Relaxed structures from a DFT study of Ru on Zn's site in ZnO (P63mc)

They can include metastable forms and reference structures, such as a clean host or a free molecule. Learned potentials proposed many of the starting structures, and made any amorphous part.

A periodic cell (O36RuZn35), relaxed in r2SCAN with forces of up to 0.17 eV/Å left:
72
Lattice="9.7064 0 0 4.8532 8.406 0 0 0 10.4233" pbc="T T T"
Zn 3.373 1.878 0.022
Zn 6.533 1.924 0.041
Zn 8.059 4.623 0.047
Zn 11.294 4.653 0.009
Zn 6.513 7.318 0.044
Zn 12.969 7.53 0.009
O 9.631 1.934 1.86
O 3.215 1.876 1.98
O 6.425 1.901 2.002
O 4.807 4.691 1.97
O 8.029 4.707 2.009
O 11.299 4.695 1.979
O 6.446 7.484 1.996
O 9.7 7.482 1.972
O 12.923 7.503 1.977
Zn 1.551 0.973 2.54
Zn 4.831 0.93 2.619
Zn 8.06 0.97 2.571
Zn 3.197 3.749 2.612
Zn 6.417 3.765 2.626
Zn 9.665 3.775 2.573
Zn 4.815 6.549 2.617
Zn 8.085 6.571 2.621
Zn 11.318 6.556 2.621
O 1.598 0.946 4.529
O 4.854 0.93 4.591
O 8.084 0.949 4.554
O 3.207 3.75 4.588
O 6.448 3.749 4.601
O 9.694 3.744 4.556
O 4.824 6.549 4.589
O 8.096 6.544 4.592
O 11.323 6.546 4.603
Zn 3.233 1.874 5.171
Zn 6.471 1.877 5.21
Zn 9.695 1.884 5.189
Zn 4.828 4.681 5.216
Zn 8.081 4.672 5.212
Zn 11.296 4.678 5.237
Zn 6.463 7.473 5.161
Zn 9.706 7.476 5.237
Zn 12.928 7.502 5.235
O 6.485 7.425 7.141
O 3.278 1.87 7.152
O 6.494 1.875 7.195
O 9.742 1.857 7.176
O 8.093 4.649 7.195
O 4.829 4.675 7.195
O 11.292 4.662 7.225
O 9.713 7.47 7.215
O 12.94 7.512 7.224
Zn 1.675 0.89 7.671
Zn 4.88 0.933 7.824
Zn 8.108 0.975 7.849
Zn 3.216 3.724 7.813
Zn 6.452 3.745 7.821
Zn 4.852 6.546 7.806
Zn 8.1 6.517 7.826
Zn 11.333 6.538 7.837
Zn 9.684 3.709 7.864
O 1.96 0.7 9.645
O 4.959 0.938 9.804
O 3.205 3.72 9.792
O 6.425 3.764 9.796
O 8.143 6.473 9.802
O 11.365 6.536 9.817
O 4.846 6.554 9.785
O 8.192 1.05 9.86
O 9.649 3.657 9.868
Ru 10.105 1.682 10.286
Zn 4.807 4.687 10.415
Zn 9.73 7.469 10.419

A periodic cell (O36RuZn35, atomic moments summing to 1.8 μB), relaxed in r2SCAN with forces of up to 0.13 eV/Å left:
72
Lattice="9.7064 0 0 4.8532 8.406 0 0 0 10.4233" pbc="T T T"
Zn 3.29 1.857 0
Zn 8.043 4.662 0.046
Zn 11.342 4.676 0.034
Zn 6.481 7.35 0.021
O 3.24 1.873 1.98
O 6.459 1.884 1.974
O 9.659 1.97 1.999
O 4.83 4.67 1.975
O 8.041 4.712 2.01
O 11.321 4.705 2.005
O 6.442 7.499 1.986
O 9.7 7.482 1.968
O 12.939 7.496 1.972
Zn 4.855 0.938 2.603
Zn 1.585 0.981 2.567
Zn 8.079 0.956 2.582
Zn 3.212 3.736 2.615
Zn 6.443 3.736 2.619
Zn 9.681 3.823 2.623
Zn 4.827 6.532 2.604
Zn 8.078 6.581 2.616
Zn 11.324 6.573 2.616
O 1.608 0.949 4.554
O 4.86 0.935 4.578
O 8.096 0.946 4.565
O 3.219 3.747 4.59
O 6.461 3.742 4.592
O 9.696 3.766 4.597
O 4.838 6.534 4.572
O 8.094 6.55 4.585
O 11.323 6.551 4.593
Zn 3.242 1.873 5.184
Zn 6.477 1.872 5.207
Zn 9.703 1.896 5.199
Zn 4.843 4.673 5.215
Zn 8.072 4.685 5.228
Zn 11.315 4.687 5.236
Zn 6.46 7.475 5.163
Zn 9.708 7.48 5.225
Zn 12.944 7.488 5.206
O 6.466 7.415 7.133
O 3.259 1.86 7.158
O 6.486 1.861 7.179
O 9.731 1.869 7.187
O 4.836 4.654 7.189
O 8.08 4.654 7.202
O 11.304 4.664 7.213
O 9.706 7.465 7.2
O 12.944 7.47 7.18
Zn 1.65 0.879 7.697
Zn 4.87 0.929 7.823
Zn 8.102 0.931 7.828
Zn 3.216 3.718 7.813
Zn 6.453 3.723 7.822
Zn 4.844 6.524 7.813
Zn 8.087 6.527 7.824
Zn 11.33 6.538 7.833
Zn 9.688 3.729 7.853
O 1.85 0.717 9.652
O 4.905 0.937 9.796
O 8.108 0.927 9.78
O 3.224 3.719 9.786
O 6.456 3.73 9.796
O 9.673 3.805 9.844
O 4.846 6.505 9.79
O 8.121 6.501 9.796
O 11.346 6.533 9.806
Zn 6.532 1.861 10.418
Ru 10.077 1.869 10.395
Zn 4.833 4.639 10.421
Zn 9.721 7.473 10.409
Zn 12.962 7.496 10.411

A periodic cell (O36RuZn35, charge +2), relaxed in r2SCAN with forces of up to 0.32 eV/Å left:
72
Lattice="9.7064 0 0 4.8532 8.406 0 0 0 10.4233" pbc="T T T"
Zn 3.314 1.913 0.054
Zn 6.385 1.916 0.054
Zn 8.016 4.734 0.052
Zn 11.401 4.724 0.054
Zn 6.484 7.387 0.051
Zn 12.933 7.383 0.052
O 9.699 1.869 1.789
O 4.845 4.671 1.945
O 3.231 1.874 1.994
O 6.452 1.874 1.996
O 8.069 4.675 1.993
O 11.324 4.669 1.994
O 6.462 7.459 1.993
O 9.699 7.471 1.952
O 12.933 7.462 1.994
Zn 1.604 0.929 2.538
Zn 8.078 0.933 2.537
Zn 9.692 3.733 2.536
Zn 4.838 0.913 2.62
Zn 3.245 3.745 2.624
Zn 6.442 3.744 2.622
Zn 4.84 6.516 2.622
Zn 8.097 6.546 2.625
Zn 11.298 6.541 2.621
O 1.615 0.942 4.556
O 4.854 0.928 4.582
O 8.094 0.945 4.558
O 3.241 3.741 4.585
O 6.466 3.743 4.584
O 9.706 3.745 4.555
O 4.853 6.54 4.584
O 8.095 6.548 4.586
O 11.32 6.547 4.583
Zn 9.709 1.881 4.917
Zn 3.257 1.88 5.187
Zn 6.454 1.882 5.185
Zn 4.854 4.676 5.219
Zn 8.073 4.686 5.186
Zn 11.344 4.686 5.187
Zn 6.474 7.461 5.186
Zn 9.71 7.476 5.216
Zn 12.943 7.464 5.186
O 3.232 1.872 7.169
O 6.464 1.875 7.168
O 4.847 4.671 7.194
O 8.074 4.669 7.169
O 11.324 4.668 7.169
O 6.46 7.467 7.169
O 9.703 7.472 7.191
O 12.942 7.474 7.169
Zn 1.686 0.891 7.747
Zn 4.848 0.933 7.78
Zn 8.009 0.898 7.753
Zn 3.233 3.736 7.795
Zn 6.458 3.737 7.795
Zn 9.698 3.825 7.75
Zn 4.845 6.533 7.796
Zn 8.084 6.538 7.777
Zn 11.32 6.538 7.778
O 9.704 1.872 7.923
O 4.85 0.94 9.77
O 3.226 3.734 9.78
O 6.489 3.735 9.78
O 8.093 6.546 9.762
O 11.323 6.538 9.767
O 4.856 6.562 9.781
O 1.631 0.938 9.856
O 8.054 0.922 9.862
O 9.711 3.754 9.858
Ru 9.687 1.863 10.087
Zn 4.859 4.678 10.402
Zn 9.708 7.476 10.413

A periodic cell (O36RuZn35, charge +2, atomic moments summing to 1.9 μB), relaxed in r2SCAN with forces of up to 0.19 eV/Å left:
72
Lattice="9.7064 0 0 4.8532 8.406 0 0 0 10.4233" pbc="T T T"
Zn 3.311 1.849 0.034
Zn 6.431 1.902 0.034
Zn 11.337 4.752 0.036
Zn 12.945 7.433 0.031
Zn 7.913 4.742 0.067
Zn 6.44 7.288 0.067
O 9.766 1.906 1.741
O 4.814 4.654 1.948
O 3.251 1.858 1.981
O 6.474 1.876 1.983
O 8.043 4.673 2.01
O 11.319 4.694 1.983
O 6.448 7.438 2.01
O 9.699 7.471 1.957
O 12.947 7.482 1.981
Zn 1.642 0.908 2.534
Zn 8.119 0.959 2.488
Zn 9.691 3.774 2.534
Zn 4.871 0.917 2.621
Zn 3.211 3.725 2.617
Zn 6.415 3.739 2.625
Zn 4.823 6.498 2.624
Zn 8.098 6.547 2.628
Zn 11.317 6.568 2.62
O 8.12 0.956 4.517
O 1.63 0.931 4.551
O 4.872 0.938 4.587
O 3.222 3.735 4.582
O 6.454 3.74 4.587
O 9.702 3.756 4.551
O 4.845 6.532 4.587
O 8.1 6.549 4.589
O 11.333 6.558 4.587
Zn 9.734 1.889 4.87
Zn 3.265 1.878 5.191
Zn 6.489 1.877 5.186
Zn 4.838 4.668 5.217
Zn 8.058 4.686 5.183
Zn 11.339 4.696 5.191
Zn 6.468 7.448 5.181
Zn 9.715 7.481 5.213
Zn 12.954 7.489 5.187
O 3.245 1.86 7.177
O 6.507 1.865 7.171
O 4.821 4.657 7.192
O 8.055 4.667 7.166
O 11.317 4.691 7.177
O 6.448 7.452 7.165
O 9.699 7.472 7.187
O 12.955 7.511 7.172
Zn 1.725 0.853 7.768
Zn 4.879 0.931 7.778
Zn 8.062 0.923 7.808
Zn 3.209 3.726 7.798
Zn 6.439 3.733 7.795
Zn 9.686 3.879 7.775
Zn 4.832 6.518 7.796
Zn 8.081 6.537 7.786
Zn 11.332 6.569 7.779
O 9.783 1.917 7.968
O 4.879 0.931 9.763
O 3.129 3.681 9.782
O 6.413 3.729 9.773
O 4.811 6.5 9.775
O 8.085 6.541 9.763
O 11.33 6.569 9.764
O 1.653 0.765 9.895
O 8.141 0.975 9.888
O 9.572 3.857 9.893
Ru 9.845 1.951 10.075
Zn 4.77 4.625 10.405
Zn 9.695 7.47 10.414

A periodic cell (O36RuZn35, charge +4, atomic moments summing to 1.9 μB), relaxed in r2SCAN with forces of up to 0.20 eV/Å left:
72
Lattice="9.7064 0 0 4.8532 8.406 0 0 0 10.4233" pbc="T T T"
Zn 8.011 4.746 0.049
Zn 6.503 7.348 0.048
Zn 9.721 7.481 0.024
Zn 3.362 1.941 0.054
Zn 6.351 1.939 0.057
Zn 11.436 4.733 0.05
Zn 12.938 7.336 0.053
O 9.699 1.856 1.743
O 3.224 1.869 1.985
O 6.478 1.871 1.989
O 4.859 4.675 1.95
O 8.099 4.663 1.981
O 11.323 4.654 1.982
O 6.471 7.481 1.977
O 9.708 7.47 1.982
O 12.947 7.473 1.984
Zn 4.849 0.922 2.626
Zn 3.261 3.747 2.625
Zn 6.457 3.749 2.627
Zn 4.859 6.519 2.628
Zn 8.102 6.542 2.629
Zn 11.312 6.535 2.624
Zn 1.698 0.886 2.664
Zn 7.988 0.873 2.678
Zn 9.709 3.819 2.659
O 1.606 0.947 4.603
O 4.86 0.933 4.583
O 8.112 0.947 4.611
O 3.248 3.744 4.584
O 6.476 3.742 4.587
O 9.716 3.716 4.599
O 4.86 6.542 4.588
O 8.095 6.539 4.587
O 11.33 6.541 4.584
Zn 3.263 1.885 5.193
Zn 6.456 1.883 5.203
Zn 4.861 4.674 5.212
Zn 8.08 4.676 5.202
Zn 11.352 4.682 5.196
Zn 6.476 7.456 5.203
Zn 9.715 7.476 5.206
Zn 12.948 7.452 5.205
Zn 9.715 1.871 5.257
O 3.245 1.877 7.183
O 6.464 1.875 7.194
O 4.861 4.674 7.186
O 8.087 4.67 7.189
O 11.338 4.669 7.185
O 6.474 7.464 7.191
O 9.711 7.472 7.177
O 12.944 7.457 7.194
O 9.702 1.858 7.321
Zn 1.668 0.91 7.656
Zn 8.035 0.9 7.656
Zn 9.713 3.782 7.666
Zn 4.85 0.923 7.783
Zn 3.253 3.742 7.791
Zn 6.463 3.742 7.795
Zn 4.856 6.524 7.794
Zn 8.102 6.539 7.779
Zn 11.312 6.535 7.784
O 4.856 0.93 9.776
O 1.571 1.018 9.838
O 9.744 3.628 9.822
O 3.243 3.743 9.778
O 6.506 3.74 9.782
O 8.118 6.548 9.768
O 11.32 6.538 9.777
O 4.869 6.573 9.78
O 8.127 0.981 9.866
Ru 9.691 1.829 10.291
Zn 4.876 4.684 10.407

A periodic cell (O36RuZn35, charge -2), relaxed in r2SCAN with forces of up to 0.16 eV/Å left:
72
Lattice="9.7064 0 0 4.8532 8.406 0 0 0 10.4233" pbc="T T T"
Zn 4.845 4.559 0.013
Zn 11.409 4.744 0.05
Zn 7.975 4.738 0.057
Zn 6.397 7.39 0.059
Zn 13.022 7.429 0.051
O 9.725 1.902 1.808
O 3.241 1.827 1.97
O 6.494 1.83 1.965
O 4.858 4.613 1.988
O 8.075 4.673 2.014
O 11.356 4.679 2.01
O 6.454 7.431 2.024
O 12.972 7.444 2.017
O 9.714 7.46 1.969
Zn 1.577 0.929 2.541
Zn 8.156 0.94 2.543
Zn 4.87 0.919 2.61
Zn 3.237 3.679 2.621
Zn 6.476 3.681 2.62
Zn 9.718 3.719 2.559
Zn 4.854 6.469 2.643
Zn 8.101 6.547 2.626
Zn 11.328 6.552 2.627
O 1.602 0.933 4.536
O 8.127 0.939 4.539
O 4.862 0.93 4.592
O 3.239 3.701 4.594
O 6.47 3.703 4.592
O 9.714 3.744 4.558
O 4.857 6.498 4.611
O 8.097 6.557 4.595
O 11.333 6.557 4.598
Zn 3.223 1.831 5.224
Zn 6.503 1.832 5.221
Zn 9.723 1.884 5.216
Zn 4.854 4.63 5.234
Zn 8.083 4.676 5.168
Zn 11.342 4.68 5.181
Zn 6.464 7.479 5.203
Zn 9.717 7.476 5.249
Zn 12.965 7.486 5.204
O 8.044 4.718 7.144
O 3.217 1.841 7.211
O 6.503 1.843 7.207
O 9.722 1.934 7.22
O 4.848 4.636 7.207
O 11.359 4.715 7.157
O 6.449 7.484 7.181
O 9.711 7.476 7.223
O 12.97 7.485 7.184
Zn 9.695 3.854 7.712
Zn 4.859 0.945 7.838
Zn 3.213 3.718 7.817
Zn 6.483 3.722 7.81
Zn 4.856 6.51 7.819
Zn 8.069 6.565 7.833
Zn 11.348 6.566 7.833
Zn 1.598 0.918 7.877
Zn 8.129 0.927 7.85
O 9.681 4.222 9.688
O 1.55 0.799 9.85
O 4.862 0.946 9.815
O 8.209 0.851 9.835
O 3.211 3.684 9.795
O 6.476 3.68 9.788
O 4.845 6.412 9.791
O 8.047 6.593 9.803
O 11.377 6.599 9.808
Ru 9.748 2.244 10.097
Zn 3.167 1.808 10.415
Zn 6.559 1.808 10.413
Zn 9.706 7.461 10.411

A periodic cell (O36RuZn35, charge -2, atomic moments summing to 3.8 μB), relaxed in r2SCAN with forces of up to 0.25 eV/Å left:
72
Lattice="9.7064 0 0 4.8532 8.406 0 0 0 10.4233" pbc="T T T"
Zn 3.298 1.869 0.021
Zn 6.511 1.872 0.007
Zn 4.829 4.658 0.005
Zn 11.353 4.713 0.02
Zn 12.964 7.506 0.006
Zn 7.99 4.716 0.055
Zn 6.468 7.356 0.058
O 3.25 1.857 1.991
O 6.467 1.868 1.979
O 9.711 1.865 2.03
O 4.838 4.661 1.978
O 8.072 4.669 2.013
O 11.323 4.681 1.99
O 6.466 7.451 2.014
O 9.706 7.468 1.973
O 12.939 7.465 1.978
Zn 1.62 0.928 2.603
Zn 4.867 0.921 2.617
Zn 8.093 0.934 2.576
Zn 3.22 3.724 2.615
Zn 6.447 3.724 2.617
Zn 9.705 3.732 2.603
Zn 4.831 6.523 2.618
Zn 8.101 6.54 2.629
Zn 11.321 6.547 2.618
O 1.627 0.925 4.582
O 4.86 0.927 4.588
O 8.084 0.93 4.563
O 3.233 3.732 4.586
O 6.461 3.732 4.586
O 9.706 3.745 4.583
O 4.846 6.53 4.587
O 8.1 6.542 4.596
O 11.323 6.544 4.59
Zn 3.244 1.864 5.204
Zn 6.48 1.864 5.212
Zn 9.707 1.866 5.171
Zn 4.849 4.667 5.219
Zn 8.082 4.67 5.2
Zn 11.327 4.676 5.205
Zn 6.47 7.463 5.201
Zn 9.714 7.474 5.24
Zn 12.944 7.48 5.214
O 3.246 1.862 7.18
O 6.475 1.865 7.184
O 9.714 1.868 7.152
O 4.837 4.661 7.192
O 8.058 4.672 7.17
O 11.324 4.679 7.181
O 6.461 7.444 7.171
O 9.703 7.468 7.212
O 12.941 7.476 7.187
Zn 1.627 0.909 7.756
Zn 4.86 0.933 7.827
Zn 8.094 0.936 7.825
Zn 3.217 3.724 7.813
Zn 6.454 3.728 7.817
Zn 9.688 3.752 7.75
Zn 4.84 6.527 7.817
Zn 8.078 6.529 7.825
Zn 11.328 6.541 7.83
O 1.829 0.729 9.735
O 9.633 4.003 9.729
O 4.896 0.937 9.798
O 8.091 0.938 9.787
O 3.22 3.725 9.789
O 6.444 3.735 9.793
O 4.841 6.518 9.793
O 8.104 6.54 9.793
O 11.35 6.565 9.8
Ru 10.024 2.04 10.22
Zn 9.716 7.475 10.417

A periodic cell (O36RuZn35, charge -1, atomic moments summing to 3.1 μB), relaxed in r2SCAN with forces of up to 0.36 eV/Å left:
72
Lattice="9.7064 0 0 4.8532 8.406 0 0 0 10.4233" pbc="T T T"
Ru 10.087 1.654 0.297
O 3.236 1.882 1.977
O 6.409 1.885 1.968
O 4.846 4.68 1.971
O 8.049 4.712 1.964
O 11.321 4.686 1.973
O 6.458 7.468 1.978
O 9.707 7.473 1.973
O 12.926 7.468 1.972
O 9.501 1.983 2.188
Zn 1.593 0.949 2.572
Zn 4.826 0.923 2.61
Zn 7.94 0.889 2.647
Zn 6.46 3.742 2.605
Zn 3.229 3.752 2.596
Zn 9.674 3.878 2.645
Zn 4.832 6.539 2.601
Zn 11.316 6.54 2.615
Zn 8.082 6.562 2.604
O 1.602 0.95 4.54
O 4.861 0.927 4.583
O 8.048 0.924 4.604
O 6.476 3.738 4.586
O 3.234 3.759 4.572
O 9.705 3.78 4.603
O 4.836 6.543 4.575
O 8.101 6.54 4.578
O 11.325 6.544 4.591
Zn 3.244 1.883 5.147
Zn 9.671 1.892 5.145
Zn 6.47 7.471 5.147
Zn 4.861 4.678 5.205
Zn 8.077 4.686 5.246
Zn 11.336 4.685 5.242
Zn 9.711 7.473 5.23
Zn 12.938 7.472 5.246
Zn 6.453 1.882 5.251
O 3.275 1.882 7.118
O 9.703 1.863 7.116
O 6.484 7.432 7.118
O 6.48 1.867 7.216
O 4.862 4.669 7.176
O 8.094 4.661 7.21
O 11.324 4.667 7.207
O 9.709 7.47 7.203
O 12.944 7.479 7.212
Zn 1.638 0.922 7.604
Zn 4.855 0.934 7.822
Zn 8.114 0.949 7.847
Zn 3.243 3.731 7.802
Zn 6.468 3.736 7.833
Zn 9.707 3.699 7.831
Zn 4.862 6.537 7.799
Zn 8.09 6.53 7.825
Zn 11.327 6.535 7.835
O 1.797 0.839 9.544
O 4.883 0.937 9.796
O 8.12 0.94 9.807
O 3.262 3.742 9.774
O 6.483 3.743 9.801
O 9.733 3.709 9.787
O 4.866 6.53 9.771
O 8.108 6.524 9.797
O 11.341 6.53 9.805
Zn 3.287 1.887 10.417
Zn 6.518 1.874 10.418
Zn 8.131 4.637 10.412
Zn 11.332 4.648 10.411
Zn 4.871 4.676 10.419
Zn 6.486 7.432 10.418
Zn 9.726 7.472 10.417
Zn 12.965 7.484 10.41

A periodic cell (O36RuZn35, charge +1, atomic moments summing to 0.9 μB), relaxed in r2SCAN with forces of up to 0.10 eV/Å left:
72
Lattice="9.7064 0 0 4.8532 8.406 0 0 0 10.4233" pbc="T T T"
Zn 3.269 1.847 0.024
Zn 6.447 1.887 0.031
Zn 7.974 4.729 0.047
Zn 11.325 4.732 0.031
Zn 6.456 7.354 0.048
Zn 12.949 7.442 0.033
O 9.729 1.889 1.817
O 3.242 1.861 1.987
O 6.467 1.868 1.992
O 4.827 4.657 1.951
O 8.05 4.676 2.005
O 11.32 4.686 1.992
O 6.452 7.441 2.006
O 9.699 7.471 1.953
O 12.94 7.474 1.994
Zn 1.608 0.922 2.521
Zn 8.114 0.952 2.519
Zn 9.688 3.743 2.525
Zn 4.855 0.917 2.614
Zn 3.22 3.728 2.61
Zn 6.431 3.733 2.617
Zn 4.829 6.507 2.617
Zn 8.096 6.547 2.619
Zn 11.31 6.556 2.615
O 1.629 0.933 4.553
O 4.868 0.933 4.582
O 8.116 0.952 4.552
O 3.233 3.737 4.578
O 6.457 3.739 4.583
O 9.706 3.753 4.556
O 4.848 6.529 4.583
O 8.102 6.55 4.582
O 11.329 6.558 4.582
Zn 9.734 1.888 4.929
Zn 3.26 1.876 5.189
Zn 6.479 1.876 5.192
Zn 4.846 4.668 5.225
Zn 8.067 4.685 5.182
Zn 11.342 4.692 5.188
Zn 6.47 7.455 5.181
Zn 9.713 7.478 5.217
Zn 12.952 7.479 5.192
O 3.241 1.863 7.165
O 6.487 1.868 7.169
O 4.828 4.656 7.199
O 8.053 4.677 7.152
O 11.328 4.692 7.163
O 6.452 7.45 7.152
O 9.703 7.474 7.188
O 12.951 7.491 7.168
Zn 1.699 0.866 7.801
Zn 4.863 0.937 7.795
Zn 8.054 0.916 7.811
Zn 3.207 3.722 7.812
Zn 6.454 3.733 7.808
Zn 9.689 3.87 7.801
Zn 4.841 6.526 7.807
Zn 8.079 6.539 7.793
Zn 11.331 6.557 7.797
O 9.745 1.909 7.89
O 1.708 0.784 9.829
O 4.871 0.943 9.776
O 3.16 3.7 9.792
O 6.436 3.729 9.786
O 9.627 3.921 9.826
O 4.828 6.509 9.785
O 8.086 6.545 9.764
O 11.336 6.566 9.776
O 8.082 0.927 9.854
Ru 9.784 1.931 10.086
Zn 4.793 4.635 10.402
Zn 9.697 7.474 10.401

A periodic cell (O36RuZn35, charge +1, atomic moments summing to 2.8 μB), relaxed in r2SCAN with forces of up to 0.36 eV/Å left:
72
Lattice="9.7064 0 0 4.8532 8.406 0 0 0 10.4233" pbc="T T T"
Zn 3.261 1.852 0.027
Zn 6.432 1.873 0.012
Zn 11.315 4.709 0.026
Zn 12.922 7.447 0.009
Zn 7.909 4.726 0.066
Zn 6.426 7.291 0.066
O 9.793 1.923 1.789
O 3.262 1.862 1.99
O 6.475 1.879 1.984
O 4.82 4.657 1.955
O 8.046 4.676 2.018
O 11.328 4.702 1.989
O 6.452 7.438 2.018
O 9.699 7.471 1.96
O 12.949 7.479 1.982
Zn 1.647 0.912 2.531
Zn 8.139 0.969 2.451
Zn 9.7 3.778 2.533
Zn 4.88 0.918 2.614
Zn 3.213 3.726 2.611
Zn 6.42 3.733 2.618
Zn 4.821 6.505 2.617
Zn 8.099 6.548 2.624
Zn 11.322 6.574 2.613
O 8.121 0.96 4.501
O 1.633 0.932 4.555
O 4.874 0.937 4.586
O 3.224 3.737 4.58
O 6.455 3.741 4.583
O 9.705 3.76 4.557
O 4.846 6.533 4.584
O 8.104 6.553 4.59
O 11.332 6.564 4.585
Zn 9.733 1.889 4.884
Zn 3.266 1.878 5.193
Zn 6.496 1.876 5.188
Zn 4.841 4.67 5.218
Zn 8.06 4.686 5.184
Zn 11.341 4.701 5.193
Zn 6.468 7.451 5.184
Zn 9.717 7.483 5.228
Zn 12.954 7.5 5.187
O 3.258 1.86 7.169
O 6.507 1.863 7.162
O 4.826 4.658 7.188
O 8.051 4.671 7.158
O 11.324 4.702 7.169
O 6.45 7.444 7.159
O 9.696 7.47 7.198
O 12.953 7.511 7.162
Zn 1.736 0.85 7.791
Zn 4.887 0.934 7.805
Zn 3.208 3.724 7.802
Zn 6.443 3.725 7.806
Zn 9.689 3.886 7.793
Zn 4.828 6.524 7.805
Zn 8.075 6.533 7.809
Zn 11.338 6.574 7.807
Zn 8.064 0.922 7.877
O 9.8 1.925 7.912
O 4.838 0.928 9.774
O 3.15 3.694 9.777
O 6.398 3.724 9.777
O 4.802 6.488 9.777
O 8.072 6.531 9.776
O 11.304 6.537 9.776
O 1.716 0.715 9.858
O 7.999 0.891 9.853
O 9.562 3.934 9.856
Ru 9.93 1.998 10.071
Zn 4.771 4.626 10.406
Zn 9.686 7.468 10.407

A periodic cell (O36RuZn35, charge +3, atomic moments summing to 2.9 μB), relaxed in r2SCAN with forces of up to 0.15 eV/Å left:
72
Lattice="9.7064 0 0 4.8532 8.406 0 0 0 10.4233" pbc="T T T"
Zn 8.069 4.744 0.013
Zn 6.513 7.426 0.012
Zn 6.326 1.935 0.053
Zn 3.35 1.987 0.054
Zn 11.481 4.723 0.056
Zn 12.928 7.306 0.054
O 9.633 1.836 1.654
O 4.878 4.689 1.937
O 9.7 7.474 1.946
O 3.228 1.901 1.99
O 6.432 1.888 1.991
O 8.096 4.675 1.955
O 11.344 4.657 1.992
O 12.934 7.437 1.992
O 6.47 7.484 1.954
Zn 1.651 0.924 2.531
Zn 7.986 0.881 2.548
Zn 9.71 3.778 2.534
Zn 4.824 0.913 2.62
Zn 3.286 3.771 2.629
Zn 6.467 3.762 2.62
Zn 4.867 6.528 2.622
Zn 8.095 6.549 2.615
Zn 11.285 6.532 2.622
O 1.594 0.949 4.529
O 8.058 0.92 4.545
O 9.705 3.726 4.531
O 4.831 0.932 4.58
O 3.251 3.75 4.587
O 6.487 3.74 4.58
O 8.086 6.542 4.577
O 11.309 6.532 4.581
O 4.865 6.552 4.581
Zn 9.669 1.859 4.841
Zn 3.235 1.889 5.182
Zn 6.428 1.884 5.183
Zn 4.876 4.683 5.2
Zn 8.087 4.686 5.191
Zn 11.342 4.673 5.182
Zn 12.937 7.432 5.182
Zn 6.48 7.473 5.192
Zn 9.703 7.475 5.201
O 3.189 1.882 7.17
O 6.437 1.875 7.17
O 11.315 4.632 7.168
O 4.869 4.68 7.175
O 8.105 4.653 7.182
O 12.932 7.444 7.168
O 6.458 7.505 7.183
O 9.699 7.472 7.174
Zn 7.921 0.839 7.74
Zn 1.665 0.913 7.772
Zn 4.81 0.927 7.766
Zn 6.465 3.74 7.784
Zn 3.259 3.753 7.78
Zn 9.71 3.805 7.77
Zn 4.853 6.532 7.782
Zn 8.084 6.54 7.76
Zn 11.296 6.513 7.765
O 9.615 1.827 8.058
O 8.108 6.558 9.744
O 4.822 0.944 9.752
O 6.544 3.733 9.767
O 3.311 3.785 9.759
O 11.312 6.516 9.75
O 4.885 6.598 9.765
O 7.962 0.852 9.93
O 1.639 1.077 9.922
O 9.84 3.709 9.915
Ru 9.6 1.822 10.11
Zn 4.936 4.715 10.397
Zn 9.726 7.487 10.405

A periodic cell (O36RuZn35, charge +1, atomic moments summing to 0.9 μB), relaxed in r2SCAN with forces of up to 0.36 eV/Å left:
72
Lattice="9.7064 0 0 4.8532 8.406 0 0 0 10.4233" pbc="T T T"
Zn 3.335 1.859 0.018
Zn 6.479 1.919 0.034
Zn 11.323 4.712 0.02
Zn 12.957 7.483 0.017
Zn 8 4.703 0.053
Zn 6.501 7.335 0.054
O 9.736 1.878 1.835
O 3.237 1.859 1.978
O 6.481 1.878 1.993
O 4.824 4.667 1.959
O 8.069 4.668 2.009
O 11.313 4.677 1.981
O 6.462 7.46 2.007
O 9.707 7.475 1.967
O 12.941 7.496 1.979
Zn 1.629 0.921 2.617
Zn 4.864 0.927 2.613
Zn 8.102 0.953 2.599
Zn 3.216 3.729 2.613
Zn 6.434 3.745 2.619
Zn 9.697 3.744 2.601
Zn 4.828 6.522 2.615
Zn 8.101 6.541 2.623
Zn 11.324 6.549 2.613
O 1.623 0.941 4.588
O 4.875 0.94 4.582
O 8.133 0.957 4.574
O 3.232 3.74 4.582
O 6.466 3.747 4.585
O 9.711 3.718 4.573
O 4.855 6.534 4.582
O 8.107 6.541 4.587
O 11.338 6.545 4.583
Zn 3.263 1.879 5.2
Zn 6.495 1.881 5.193
Zn 4.848 4.671 5.218
Zn 8.092 4.671 5.196
Zn 11.325 4.676 5.203
Zn 6.478 7.459 5.191
Zn 9.722 7.48 5.209
Zn 12.956 7.484 5.198
Zn 9.735 1.878 5.264
O 3.264 1.86 7.181
O 6.494 1.869 7.176
O 4.834 4.661 7.196
O 8.079 4.658 7.174
O 11.318 4.671 7.188
O 6.476 7.427 7.168
O 9.716 7.47 7.185
O 12.951 7.484 7.184
O 9.755 1.864 7.287
Zn 1.695 0.865 7.756
Zn 4.883 0.926 7.804
Zn 8.082 0.929 7.791
Zn 3.22 3.724 7.812
Zn 6.456 3.735 7.806
Zn 9.695 3.778 7.799
Zn 4.849 6.527 7.81
Zn 8.105 6.523 7.803
Zn 11.334 6.541 7.803
O 1.806 0.759 9.77
O 4.923 0.937 9.786
O 8.125 0.995 9.814
O 3.184 3.709 9.796
O 6.433 3.755 9.786
O 9.625 3.822 9.817
O 4.847 6.545 9.791
O 8.129 6.521 9.779
O 11.355 6.556 9.786
Ru 9.877 1.845 10.23
Zn 4.804 4.671 10.41
Zn 9.726 7.475 10.418
